Computed values

* Si2O3H2 (R-3), -1.2% uniaxial strain along [0001]: r²SCAN+D3(BJ) volume per atom 12 Å³ per atom [experiment: unstrained Si2O3H2 (R-3): volume = 12.80 Å³/atom (29 K, diffraction)]
* cubic perovskite CaO3V, at 9 GPa: CHGNet 0.3.0 (machine-learned potential) volume per atom 11 Å³ per atom
* orthorhombic HfSi4TaTi2 (#47), at 8 GPa: r2SCAN lattice parameter along the a axis 3.596 Å, lattice constant b 4.393 Å, unit cell dimension c 7.477 Å, crystallographic density D_x 7.978 g/cm³, mean nearest-neighbour distance 2.568 Å, shortest bond length from Si to its first coordination sphere 2.536 Å
* pre-perovskite PbTiO3 (I4/m), +3.6% biaxial strain in the (001) plane: PBEsol volume per atom 15 Å³ per atom [experiment: unstrained PbTiO3 (I4/m): volume = 14.65 Å³/atom (293 K, diffraction)]
* cubic BaMoO3: PBEsol volume per atom 13 Å³ per atom
* trigonal CGe11 (#156): PET-OMat-S (machine-learned potential) volume per atom 22 Å³ per atom
* tetragonal CdHgS2 (#123): PBE mean density of states in a window of roughly ±0.2 eV centred on E_F 0.253 states/eV per atom, ⟨v_F⟩ 5.202 10⁵ m/s
* tetragonal Pb2SSe (#123), under biaxial strain of -1.2% in the (001) plane: PBEsol E(ε) − E(0) 4.132 meV per atom, average in-plane normal stress (+ tensile, − compressive) -1.992 GPa
* Hf2S2SeTe (P3m1): LDA mean density of states in a window of roughly ±0.2 eV centred on E_F 0.461 states/eV per atom
* monoclinic O4SiSn (#7), under biaxial strain of +2% in the (001) plane: PBEsol volume per atom 16 Å³ per atom
* orthorhombic LiO4Ti3 (#65), at 20 GPa: PBE mean density of states in a window of roughly ±0.2 eV centred on E_F 0.393 states/eV per atom
* monoclinic FePdSe2Te2 (#10): LDA mean density of states in a window of roughly ±0.2 eV centred on E_F 0.723 states/eV per atom, DOS spin polarization near E_F -49.56 %, maximum atom-resolved spin moment 1.073 μB
* monoclinic Cu2S3SeSnZn (#5): PBEsol volume per atom 20 Å³ per atom
* cubic AgIn5Se8 (#216): PET-OMAD-S (machine-learned potential) softest optical mode frequency at q = 0 (negative if unstable) -44.08 cm^-1
* LaSb2 (Cmcm), -0.5% biaxial strain in the (001) plane: CHGNet 0.3.0 (machine-learned potential) (remark: doubtful: it relaxed to a cell whose proportions differ from the given one's by over 8%) volume per atom 30 Å³ per atom
* MoPt9 (P-6m2): r2SCAN formation enthalpy 0.0 eV per atom
* CdCo2O3 (Cm): PBE formation enthalpy -0.7 eV per atom
* orthorhombic NbSi4Ti3 (#47): LDA theoretical energy gap 0.0 eV
* GeSi3C3Sn (P3m1): PET-OMat-S (machine-learned potential) (remark: doubtful: it includes the strain energy of another functional's geometry) formation enthalpy 0.0 eV per atom
* orthorhombic CoPdSi2 (#26), lattice fixed to that of PtPdSi2: LDA mean nearest-neighbour distance 2.351 Å, average of the 10 shortest interatomic distances from the Co site 2.589 Å
* orthorhombic AsBrPbSr (#25): GLLB-SC (remark: doubtful) electron effective mass m* 0.81 m0
* CdHgSeTe (R3m), +1% uniaxial strain along [0001]: PET-OMAD-S (machine-learned potential) volume per atom 32 Å³ per atom
* orthorhombic Ga2HfMn (#65): PET-OMat-S (machine-learned potential) G_H 38.33 GPa, E_Hill 101.2 GPa, ν (Hill average) 0.319, polycrystalline P-wave velocity 3.908 km s⁻¹, shear sound speed (polycrystalline) 2.013 km s⁻¹, θ_D from the mean sound velocity 264.3 K
* zinc-blende CdS (F-43m), +1.5% biaxial strain in the (110) plane, other dimensions held: GLLB-SC electron effective mass m* 0.17 m0 [experiment: unstrained CdS (hexagonal, P63mc): electron mass = 0.21 m_e]